1. Rb2RuI6 [Fm-3m, No. 225]: DFT (r2SCAN) cell volume per atom 40.2 A^3/atom
2. HfVTa2Ge2 [I4mm]: DFT (r2SCAN) cell volume per atom 17.3 A^3/atom
3. Lu4SiCCl4 [P2/m]: r²SCAN+D3(BJ) cell volume per atom 22.0 A^3/atom
4. YSc2Hf3N6 [C2/m, No. 12]: DFT (r2SCAN) cell volume per atom 11.9 A^3/atom
5. AgAuSb2Te2 [Cm, No. 8]: MS0 cell volume per atom 26.5 A^3/atom
6. NiCoRuSi2 [Pmma, No. 51]: DFT (r2SCAN) cell volume per atom 12.4 A^3/atom
7. La2Rh2Pd [P4/mbm, No. 127]: DFT (r2SCAN) cell volume per atom 21.7 A^3/atom
8. NbWO5 [P4/nmm]: DFT-PBEsol cell volume per atom 14.0 A^3/atom
9. TiPt3Cu2 [P2/m, No. 10]: EAM (force field) (remark: doubtful: it relaxed to a cell whose proportions differ from the given one's by over 8%) cell volume per atom 13.9 A^3/atom
10. Pb2AuI7 [P-1]: PET-OMAD-S (machine-learned potential) cell volume per atom 38.0 A^3/atom
11. AgCu2Al4 [Fmm2, No. 42]: PET-OMat-S (machine-learned potential) cell volume per atom 15.0 A^3/atom
12. In2Se5 [I4/m, No. 87]: PET-MAD-S 1.6 (machine-learned potential) cell volume per atom 28.3 A^3/atom
13. TiNiCuAl [Imm2, No. 44]: vdW-DF-cx cell volume per atom 12.8 A^3/atom
14. ordered Ba2Si0.5Ge0.5 [R-3m, No. 166]: DFT (r2SCAN) cell volume per atom 42.8 A^3/atom
15. Ti4Mn2Rh4Au2AlGa3 [Fmm2, No. 42]: r²SCAN+rVV10 cell volume per atom 14.0 A^3/atom
16. Ba2LaAcO4I2 [Amm2, No. 38]: DFT-PBEsol cell volume per atom 25.6 A^3/atom
17. BeZnTe2 [Pmc21, No. 26]: PET-MAD-S 1.6 (machine-learned potential) cell volume per atom 25.6 A^3/atom
18. potarite (PdHg) [P4/mmm, No. 123]: mBEEF cell volume per atom 17.4 A^3/atom; vs measured: volume = 16.95 Å³/atom (diffraction)
19. HfAg5 [P4/mmm, No. 123]: mBEEF cell volume per atom 17.9 A^3/atom
20. SrNi2Ga2 [I4/mmm]: DFT-PBEsol cell volume per atom 17.6 A^3/atom
21. MgCd2Y3PtCu2 [Amm2, No. 38]: MS-B86bl cell volume per atom 21.5 A^3/atom
22. Y5PtZn4 [P4/mmm, No. 123]: PET-OMAD-S (machine-learned potential) cell volume per atom 21.5 A^3/atom
23. Nb4Cr2RuPd [Pm]: DFT-PBEsol cell volume per atom 15.3 A^3/atom
24. Ru2Pt3 [R-3m, No. 166]: DFT (r2SCAN) cell volume per atom 14.6 A^3/atom